DFT results

PET-OMat-S (machine-learned potential) run on CHfN2Nb2 [#156], -1% (11-20) biaxial strain finished: atomic volume = 11.3 Å³ per atom
r2SCAN+rVV10 run on wurtzite gallium mononitride [#186] finished: atomic volume = 11.4 Å³ per atom; vs observed: volume = 11.52 Å³/atom (diffraction)